Computed values

Crystal & Space group & Theory & Remark & Result & measured \\
\hline
rhombohedral lead metastannate & R$\bar{3}$ & Boltzmann equation in r²SCAN+rVV10 & - & off-diagonal share of the lattice thermal conductivity at 300 K from r2SCAN Boltzmann transport 2.10 %; mean ratio of phonon line width to phonon frequency at 300 K (DFT-BTE, r2SCAN) 1.43 %; orientation-averaged phonon thermal conductivity at 300 K from r²SCAN Boltzmann transport calculations 8.63 W/mK & - \\
tetragonal Y$_4$Al$_2$O & I4/mmm & Boltzmann equation in r²SCAN & - & off-diagonal share of the lattice thermal conductivity at 300 K from r2SCAN Boltzmann transport 4.73 %; mean ratio of phonon line width to phonon frequency at 300 K (DFT-BTE, r2SCAN) 7.94 % & - \\
pyrochlore Nd$_2$Pt$_2$O$_7$ & - & Boltzmann equation in r²SCAN & - & off-diagonal share of the lattice thermal conductivity at 300 K from r2SCAN Boltzmann transport 3.00 %; κ$_L$ anisotropy (max/min) at 300 K from the r²SCAN phonon BTE 1.00; smallest principal value of the lattice thermal conductivity tensor at 300 K calculated with the r²SCAN functional 14.77 W/mK; mean ratio of phonon line width to phonon frequency at 300 K (DFT-BTE, r2SCAN) 1.40 %; orientation-averaged phonon thermal conductivity at 300 K from r²SCAN Boltzmann transport calculations 14.77 W/mK & - \\
LiZn2InS4 & I-42m & Boltzmann equation in r²SCAN+rVV10 & - & off-diagonal share of the lattice thermal conductivity at 300 K from r2SCAN Boltzmann transport 0.72 %; κ$_L$ anisotropy (max/min) at 300 K from the r²SCAN phonon BTE 1.03; lattice thermal conductivity along the least conductive direction at 300 K (BTE, r2SCAN) 12.73 W/mK; mean ratio of phonon line width to phonon frequency at 300 K (DFT-BTE, r2SCAN) 1.12 %; orientation-averaged phonon thermal conductivity at 300 K from r²SCAN Boltzmann transport calculations 13.02 W/mK & - \\
orthorhombic Lu$_2$ZrO$_5$ & Cmcm & Boltzmann equation in r²SCAN & - & off-diagonal share of the lattice thermal conductivity at 300 K from r2SCAN Boltzmann transport 2.36 %; κ$_L$ anisotropy (max/min) at 300 K from the r²SCAN phonon BTE 1.60; lattice thermal conductivity along the least conductive direction at 300 K (BTE, r2SCAN) 8.69 W/mK; r2SCAN average phonon linewidth-to-frequency ratio at 300 K 1.7 %; orientation-averaged phonon thermal conductivity at 300 K from r²SCAN Boltzmann transport calculations 11.79 W/mK & - \\
ZnAlON & Pmc21 & Boltzmann equation in r²SCAN & - & off-diagonal share of the lattice thermal conductivity at 300 K from r2SCAN Boltzmann transport 0.65 %; κ$_L$ anisotropy (max/min) at 300 K from the r²SCAN phonon BTE 1.30; lattice thermal conductivity along the least conductive direction at 300 K (BTE, r2SCAN) 22.30 W/mK; mean ratio of phonon line width to phonon frequency at 300 K (DFT-BTE, r2SCAN) 1.04 %; directionally averaged lattice contribution to the thermal conductivity at 300 K (DFT, r2SCAN) 25.8 W/mK & - \\
tetragonal distrontium stannate & P4$_2$/ncm & Boltzmann equation in r²SCAN & - & off-diagonal share of the lattice thermal conductivity at 300 K from r2SCAN Boltzmann transport 23.82 %; κ$_L$ anisotropy (max/min) at 300 K from the r²SCAN phonon BTE 1.67; lattice thermal conductivity along the least conductive direction at 300 K (BTE, r2SCAN) 1.63 W/mK; mean ratio of phonon line width to phonon frequency at 300 K (DFT-BTE, r2SCAN) 4.33 %; directionally averaged lattice contribution to the thermal conductivity at 300 K (DFT, r2SCAN) 2.36 W/mK & - \\
orthorhombic Y$_3$AlO$_6$ & Cmc2$_1$ & Boltzmann equation in r²SCAN & - & off-diagonal share of the lattice thermal conductivity at 300 K from r2SCAN Boltzmann transport 8.00 %; mean ratio of phonon line width to phonon frequency at 300 K (DFT-BTE, r2SCAN) 1.80 % & - \\
orthorhombic MgGeN2 & Pna21 & Boltzmann equation in r²SCAN & - & off-diagonal share of the lattice thermal conductivity at 300 K from r2SCAN Boltzmann transport 0.40 %; κ$_L$ anisotropy (max/min) at 300 K from the r²SCAN phonon BTE 1.08; lattice thermal conductivity along the least conductive direction at 300 K (BTE, r2SCAN) 62.53 W/mK; mean ratio of phonon line width to phonon frequency at 300 K (DFT-BTE, r2SCAN) 0.41 %; orientation-averaged phonon thermal conductivity at 300 K from r²SCAN Boltzmann transport calculations 65.42 W/mK; r2SCAN orientationally averaged lattice thermal conductivity κ$_{lat}$ for 20 nm grains at 300 K 10.14 W/mK & - \\
rhombohedral Zn$_3$InGaO$_6$ & R3m & Boltzmann equation in r²SCAN & - & off-diagonal share of the lattice thermal conductivity at 300 K from r2SCAN Boltzmann transport 1.00 %; κ$_L$ anisotropy (max/min) at 300 K from the r²SCAN phonon BTE 1.94; lattice thermal conductivity along the least conductive direction at 300 K (BTE, r2SCAN) 14.35 W/mK; mean ratio of phonon line width to phonon frequency at 300 K (DFT-BTE, r2SCAN) 1.20 %; orientation-averaged phonon thermal conductivity at 300 K from r²SCAN Boltzmann transport calculations 23.37 W/mK; r2SCAN orientationally averaged lattice thermal conductivity κ$_{lat}$ for 20 nm grains at 300 K 5.77 W/mK & - \\
rhombohedral MgMnTi$_2$O$_6$ & R3 & Boltzmann equation in r²SCAN & - & off-diagonal share of the lattice thermal conductivity at 300 K from r2SCAN Boltzmann transport 6.14 %; mean ratio of phonon line width to phonon frequency at 300 K (DFT-BTE, r2SCAN) 2.22 % & - \\
monoclinic CdZn$_2$Te$_3$ & Cc & Boltzmann equation in r²SCAN & - & off-diagonal share of the lattice thermal conductivity at 300 K from r2SCAN Boltzmann transport 2.00 %; κ$_L$ anisotropy (max/min) at 300 K from the r²SCAN phonon BTE 1.13; lattice thermal conductivity along the least conductive direction at 300 K (BTE, r2SCAN) 5.60 W/mK; mean ratio of phonon line width to phonon frequency at 300 K (DFT-BTE, r2SCAN) 1.19 %; orientation-averaged phonon thermal conductivity at 300 K from r²SCAN Boltzmann transport calculations 5.98 W/mK; r2SCAN orientationally averaged lattice thermal conductivity κ$_{lat}$ for 50 nm grains at 300 K 2 W/mK & - \\
tetragonal barium tritelluride & P$\bar{4}$2$_1$m & Boltzmann equation in r²SCAN & - & off-diagonal share of the lattice thermal conductivity at 300 K from r2SCAN Boltzmann transport 13.23 %; κ$_L$ anisotropy (max/min) at 300 K from the r²SCAN phonon BTE 1.17; lattice thermal conductivity along the least conductive direction at 300 K (BTE, r2SCAN) 0.59 W/mK; mean ratio of phonon line width to phonon frequency at 300 K (DFT-BTE, r2SCAN) 3.65 %; directionally averaged lattice contribution to the thermal conductivity at 300 K (DFT, r2SCAN) 0.622 W/mK & - \\
Tb2NCl2 & P-3m1 & Boltzmann equation in r²SCAN+D4 & - & off-diagonal share of the lattice thermal conductivity at 300 K from r2SCAN Boltzmann transport 0.33 %; mean fractional phonon linewidth ⟨Γ/ω⟩ at T = 300 K from vdW-corrected r²SCAN 0.6 % & - \\
monoclinic HfSe$_2$S & P2$_1$/m & Boltzmann equation in r²SCAN+rVV10 & relaxed again to a c axis 6% shorter than its try's & off-diagonal share of the lattice thermal conductivity at 300 K from r2SCAN Boltzmann transport 6.81 %; mean ratio of phonon line width to phonon frequency at 300 K (DFT-BTE, r2SCAN) 5.83 %; orientation-averaged phonon thermal conductivity at 300 K from r²SCAN Boltzmann transport calculations 2.05 W/mK & - \\
BiSc3S6 & P21/m & Boltzmann equation in r²SCAN & - & off-diagonal share of the lattice thermal conductivity at 300 K from r2SCAN Boltzmann transport 24.08 %; κ$_L$ anisotropy (max/min) at 300 K from the r²SCAN phonon BTE 2.46; lattice thermal conductivity along the least conductive direction at 300 K (BTE, r2SCAN) 0.99 W/mK; mean ratio of phonon line width to phonon frequency at 300 K (DFT-BTE, r2SCAN) 3.06 %; orientation-averaged phonon thermal conductivity at 300 K from r²SCAN Boltzmann transport calculations 1.61 W/mK & - \\
Nb2Se9 & P-1 & Boltzmann equation in r²SCAN+rVV10 & - & off-diagonal share of the lattice thermal conductivity at 300 K from r2SCAN Boltzmann transport 9.61 %; κ$_L$ anisotropy (max/min) at 300 K from the r²SCAN phonon BTE 6.05; lattice thermal conductivity along the least conductive direction at 300 K (BTE, r2SCAN) 0.48 W/mK; mean ratio of phonon line width to phonon frequency at 300 K (DFT-BTE, r2SCAN) 3.22 %; orientation-averaged phonon thermal conductivity at 300 K from r²SCAN Boltzmann transport calculations 1.35 W/mK & - \\
NaCd2InTe4 & I-42m & Boltzmann equation in r²SCAN & - & off-diagonal share of the lattice thermal conductivity at 300 K from r2SCAN Boltzmann transport 5.20 %; κ$_L$ anisotropy (max/min) at 300 K from the r²SCAN phonon BTE 1.07; lattice thermal conductivity along the least conductive direction at 300 K (BTE, r2SCAN) 1.38 W/mK; mean ratio of phonon line width to phonon frequency at 300 K (DFT-BTE, r2SCAN) 2.39 %; directionally averaged lattice contribution to the thermal conductivity at 300 K (DFT, r2SCAN) 1.44 W/mK & - \\
tetragonal RbInTe$_2$ & I4/mcm & Boltzmann equation in r²SCAN & - & off-diagonal share of the lattice thermal conductivity at 300 K from r2SCAN Boltzmann transport 5.87 %; κ$_L$ anisotropy (max/min) at 300 K from the r²SCAN phonon BTE 3.01; lattice thermal conductivity along the least conductive direction at 300 K (BTE, r2SCAN) 0.69 W/mK; mean ratio of phonon line width to phonon frequency at 300 K (DFT-BTE, r2SCAN) 2.43 %; directionally averaged lattice contribution to the thermal conductivity at 300 K (DFT, r2SCAN) 1.16 W/mK & - \\
orthorhombic Cu$_2$TiO$_3$ & Cmc2$_1$ & Boltzmann equation in r²SCAN & - & off-diagonal share of the lattice thermal conductivity at 300 K from r2SCAN Boltzmann transport 15.60 %; κ$_L$ anisotropy (max/min) at 300 K from the r²SCAN phonon BTE 1.56; lattice thermal conductivity along the least conductive direction at 300 K (BTE, r2SCAN) 1.48 W/mK; r2SCAN average phonon linewidth-to-frequency ratio at 300 K 4.0 %; directionally averaged lattice contribution to the thermal conductivity at 300 K (DFT, r2SCAN) 1.99 W/mK & - \\
tetragonal Y$_5$CuTe$_4$ & I4/m & Boltzmann equation in r²SCAN+rVV10 & - & off-diagonal share of the lattice thermal conductivity at 300 K from r2SCAN Boltzmann transport 3.34 %; mean fractional phonon linewidth ⟨Γ/ω⟩ at T = 300 K from vdW-corrected r²SCAN 1.1 % & - \\
B-type Sc2O3 & C2/m & Boltzmann equation in r²SCAN & - & off-diagonal share of the lattice thermal conductivity at 300 K from r2SCAN Boltzmann transport 13.76 %; κ$_L$ anisotropy (max/min) at 300 K from the r²SCAN phonon BTE 1.53; lattice thermal conductivity along the least conductive direction at 300 K (BTE, r2SCAN) 5.10 W/mK; mean ratio of phonon line width to phonon frequency at 300 K (DFT-BTE, r2SCAN) 3.03 %; directionally averaged lattice contribution to the thermal conductivity at 300 K (DFT, r2SCAN) 6.05 W/mK & Sc2O3 (Ia-3): thermal conductivity = 17 W/(m K) (polycrystal, 300 K) \\
Cs2ZnZrSe4 & Fddd & Boltzmann equation in r²SCAN+rVV10 & - & off-diagonal share of the lattice thermal conductivity at 300 K from r2SCAN Boltzmann transport 15.86 %; κ$_L$ anisotropy (max/min) at 300 K from the r²SCAN phonon BTE 5.28; lattice thermal conductivity along the least conductive direction at 300 K (BTE, r2SCAN) 0.26 W/mK; mean ratio of phonon line width to phonon frequency at 300 K (DFT-BTE, r2SCAN) 3.37 %; direction-averaged lattice thermal conductivity κ$_L$ at 300 K from dispersion-corrected r2SCAN 0.693 W/mK & - \\
rhombohedral BiMgO$_3$ & R3 & Boltzmann equation in r²SCAN & - & off-diagonal share of the lattice thermal conductivity at 300 K from r2SCAN Boltzmann transport 11.81 %; κ$_L$ anisotropy (max/min) at 300 K from the r²SCAN phonon BTE 1.03; lattice thermal conductivity along the least conductive direction at 300 K (BTE, r2SCAN) 3.50 W/mK; mean ratio of phonon line width to phonon frequency at 300 K (DFT-BTE, r2SCAN) 3.07 %; orientation-averaged phonon thermal conductivity at 300 K from r²SCAN Boltzmann transport calculations 3.54 W/mK & - \\
Si2Se & Cmcm & Boltzmann equation in r²SCAN+D4 & - & off-diagonal share of the lattice thermal conductivity at 300 K from r2SCAN Boltzmann transport 0.31 %; mean fractional phonon linewidth ⟨Γ/ω⟩ at T = 300 K from vdW-corrected r²SCAN 0.6 % & - \\
olivine-type CaYGaO$_4$ & - & Boltzmann equation in r²SCAN & - & off-diagonal share of the lattice thermal conductivity at 300 K from r2SCAN Boltzmann transport 4.57 %; mean ratio of phonon line width to phonon frequency at 300 K (DFT-BTE, r2SCAN) 1.47 % & - \\
monoclinic BaSeF & C2/m & Boltzmann equation in r²SCAN & - & off-diagonal share of the lattice thermal conductivity at 300 K from r2SCAN Boltzmann transport 5.35 %; r2SCAN anisotropy ratio (max/min) of the lattice thermal conductivity κ$_L$ at 300 K 1.62; smallest principal value of the lattice thermal conductivity tensor at 300 K calculated with the r²SCAN functional 1.60 W/mK; r2SCAN average phonon linewidth-to-frequency ratio at 300 K 2.7 %; orientation-averaged phonon thermal conductivity at 300 K from r²SCAN Boltzmann transport calculations 2.19 W/mK & - \\
orthorhombic MgSnAsP & I2$_1$2$_1$2$_1$ & Boltzmann equation in r²SCAN & - & off-diagonal share of the lattice thermal conductivity at 300 K from r2SCAN Boltzmann transport 1.00 %; κ$_L$ anisotropy (max/min) at 300 K from the r²SCAN phonon BTE 1.08; lattice thermal conductivity along the least conductive direction at 300 K (BTE, r2SCAN) 12.85 W/mK; mean ratio of phonon line width to phonon frequency at 300 K (DFT-BTE, r2SCAN) 0.80 %; orientation-averaged phonon thermal conductivity at 300 K from r²SCAN Boltzmann transport calculations 13.38 W/mK & - \\
hexagonal LiTaO$_2$ & P6$_3$/mmc & Boltzmann equation in r²SCAN & - & off-diagonal share of the lattice thermal conductivity at 300 K from r2SCAN Boltzmann transport 0.38 %; κ$_L$ anisotropy (max/min) at 300 K from the r²SCAN phonon BTE 4.50; lattice thermal conductivity along the least conductive direction at 300 K (BTE, r2SCAN) 8.01 W/mK; mean ratio of phonon line width to phonon frequency at 300 K (DFT-BTE, r2SCAN) 1.58 %; directionally averaged lattice contribution to the thermal conductivity at 300 K (DFT, r2SCAN) 26.68 W/mK & - \\
monoclinic Pb$_2$YSbO$_6$ & C2/c & Boltzmann equation in r²SCAN & - & off-diagonal share of the lattice thermal conductivity at 300 K from r2SCAN Boltzmann transport 33.31 %; κ$_L$ anisotropy (max/min) at 300 K from the r²SCAN phonon BTE 1.20; lattice thermal conductivity along the least conductive direction at 300 K (BTE, r2SCAN) 1.31 W/mK; mean ratio of phonon line width to phonon frequency at 300 K (DFT-BTE, r2SCAN) 5.24 %; directionally averaged lattice contribution to the thermal conductivity at 300 K (DFT, r2SCAN) 1.43 W/mK & - \\
HfTiO4 & P-1 & Boltzmann equation in r²SCAN & - & off-diagonal share of the lattice thermal conductivity at 300 K from r2SCAN Boltzmann transport 8.00 %; κ$_L$ anisotropy (max/min) at 300 K from the r²SCAN phonon BTE 1.57; smallest principal value of the lattice thermal conductivity tensor at 300 K calculated with the r²SCAN functional 3.97 W/mK; mean ratio of phonon line width to phonon frequency at 300 K (DFT-BTE, r2SCAN) 2.30 %; orientation-averaged phonon thermal conductivity at 300 K from r²SCAN Boltzmann transport calculations 5.40 W/mK & - \\
tetragonal zinc carbodiimide & I$\bar{4}$2d & Boltzmann equation in r²SCAN & - & off-diagonal share of the lattice thermal conductivity at 300 K from r2SCAN Boltzmann transport 7.37 %; κ$_L$ anisotropy (max/min) at 300 K from the r²SCAN phonon BTE 1.20; lattice thermal conductivity along the least conductive direction at 300 K (BTE, r2SCAN) 5.95 W/mK; mean ratio of phonon line width to phonon frequency at 300 K (DFT-BTE, r2SCAN) 2.37 %; directionally averaged lattice contribution to the thermal conductivity at 300 K (DFT, r2SCAN) 6.34 W/mK & - \\